Within DFT-r2SCAN, simple cubic Bi (Pm-3m) is found to have a Poisson's ratio (Hill) of 0.330. In the lab, Bi (rhombohedral) shows a Poisson's ratio of 0.33 (polycrystal, derived from measured elastic moduli).

Al2SbAs (P-4m2) (on the lattice of Ga2SbAs) was studied in DFT-PBEsol (remark: doubtful), where its Poisson's ratio (Hill) equals 0.285.

rock salt sodium chloride (Fm-3m) was studied in DFT (LDA), where its Poisson's ratio (Hill) equals 0.265, its longitudinal wave velocity of the polycrystalline aggregate equals 4.882 km s⁻¹, its isotropic aggregate VS equals 2.762 km s⁻¹ and its Debye temperature from elastic constants equals 333.4 K. As measured, it has a Poisson's ratio of 0.248 (isotropic-solid value), a longitudinal speed of sound of 4550 m/s (halite), a transverse speed of sound of 2.612 km/s (rock salt, 300 K, Hill average from single-crystal constants, ultrasonic pulse) and a Debye temperature of 320 K (calorimetric, limit T to 0 K).

ordered Cd0.75Zn0.25S (P-43m) (at the lattice parameters of Cd3ZnSe4) was studied in DFT-PBEsol, where its Poisson's ratio (Hill) equals 0.231, its longitudinal wave velocity of the polycrystalline aggregate equals 3.881 km s⁻¹, its isotropic aggregate VS equals 2.296 km s⁻¹ and its Debye temperature from elastic constants equals 253.6 K.

Ti4C3N (Pm-3m) (on the lattice of Hf4C3N) was studied in DFT-PBE, where its Poisson's ratio (Hill) equals 0.122, its longitudinal wave velocity of the polycrystalline aggregate equals 7.424 km s⁻¹, its isotropic aggregate VS equals 4.872 km s⁻¹ and its Debye temperature from elastic constants equals 688.0 K.

Within DFT-r2SCAN, c-silicon is found to have a Poisson's ratio (Hill) of 0.211, a hardness (Vickers, empirical estimate) of 10.48 GPa, a longitudinal wave velocity of the polycrystalline aggregate of 9.046 km s⁻¹, an isotropic aggregate VS of 5.472 km s⁻¹ and a Debye temperature from elastic constants of 662.0 K. In the lab, it shows a Poisson's ratio of 0.23 (substrate), a Knoop hardness of 1150 kgf/mm² (cubic, 298 K), a longitudinal speed of sound of 8.47 km/s, a transverse speed of sound of 5.33 km/s and a Debye temperature of 640 K (bulk value).

Within DFT-r2SCAN, platinum diphosphide (Pa-3) (at the lattice parameters of PtAs2) is found to have a Poisson's ratio (Hill) of 0.091, a longitudinal wave velocity of the polycrystalline aggregate of 5.135 km s⁻¹, an isotropic aggregate VS of 3.445 km s⁻¹ and a Debye temperature from elastic constants of 426.8 K.

Mg3Sn (Pm-3m) was studied in DFT-PBEsol, where its Poisson's ratio (Hill) equals 0.266, its longitudinal wave velocity of the polycrystalline aggregate equals 4.703 km s⁻¹, its isotropic aggregate VS equals 2.655 km s⁻¹ and its Debye temperature from elastic constants equals 313.9 K.

Within DFT-PBE, B2 lithium auride is found to have a Poisson's ratio (Hill) of 0.405.

Within DFT-r2SCAN, zinc blende copper(I) bromide is found to have a Poisson's ratio (Hill) of 0.402, a longitudinal wave velocity of the polycrystalline aggregate of 3.518 km s⁻¹, an isotropic aggregate VS of 1.425 km s⁻¹ and a Debye temperature from elastic constants of 169.5 K. When it is measured, the longitudinal speed of sound is 3.33 km/s (single crystal, low temperature, resonant Brillouin scattering) and the Debye temperature is 207 K (300 K).

L12 Ag3Au (Pm-3m) was studied in DFT-PBEsol, where its Poisson's ratio (Hill) equals 0.377, its longitudinal wave velocity of the polycrystalline aggregate equals 3.728 km s⁻¹, its isotropic aggregate VS equals 1.659 km s⁻¹ and its Debye temperature from elastic constants equals 218.2 K.

Within DFT (LDA), B3 aluminum antimonide is found to have a Poisson's ratio (Hill) of 0.260, a hardness (Vickers, empirical estimate) of 4.867 GPa, a longitudinal wave velocity of the polycrystalline aggregate of 4.781 km s⁻¹, an isotropic aggregate VS of 2.721 km s⁻¹ and a Debye temperature from elastic constants of 295.3 K. When it is measured, the Poisson's ratio is 0.268 (isotropic average of measured elastic constants), the Knoop hardness is 4 GPa, the longitudinal speed of sound is 4.85 km/s (298 K), the transverse speed of sound is 2.84 km/s and the Debye temperature is 292 K (referred to 0 K).

InAlO3 (Pm-3m) was studied in DFT-PBE, where its Poisson's ratio (Hill) equals 0.303, its longitudinal wave velocity of the polycrystalline aggregate equals 6.868 km s⁻¹, its isotropic aggregate VS equals 3.651 km s⁻¹ and its Debye temperature from elastic constants equals 558.7 K.

Within WC, rock-salt InN (Fm-3m) (on the lattice of HfN) is found to have a Poisson's ratio (Hill) of 0.276, a longitudinal wave velocity of the polycrystalline aggregate of 7.124 km s⁻¹, an isotropic aggregate VS of 3.961 km s⁻¹ and a Debye temperature from elastic constants of 583.0 K. In experiments on unstrained InN (P63mc), the Debye temperature is 660 K (298 K).

Within DFT-PBEsol, ThPdSn (F-43m) is found to have a Poisson's ratio (Hill) of 0.321, a longitudinal wave velocity of the polycrystalline aggregate of 4.097 km s⁻¹, an isotropic aggregate VS of 2.105 km s⁻¹ and a Debye temperature from elastic constants of 239.4 K. Measurements on ThPdSn (P63mc) find a Debye temperature of 200 K (calorimetric, T^3 term of the relaxation heat capacity below 10 K).

aluminum phosphide (F-43m) (at the lattice parameters of AlAs) was studied in TPSS, where its Poisson's ratio (Hill) equals 0.157, its longitudinal wave velocity of the polycrystalline aggregate equals 7.308 km s⁻¹, its isotropic aggregate VS equals 4.663 km s⁻¹ and its Debye temperature from elastic constants equals 534.6 K. When unstrained AlP (F-43m) is measured, the Debye temperature is 687 K (300 K).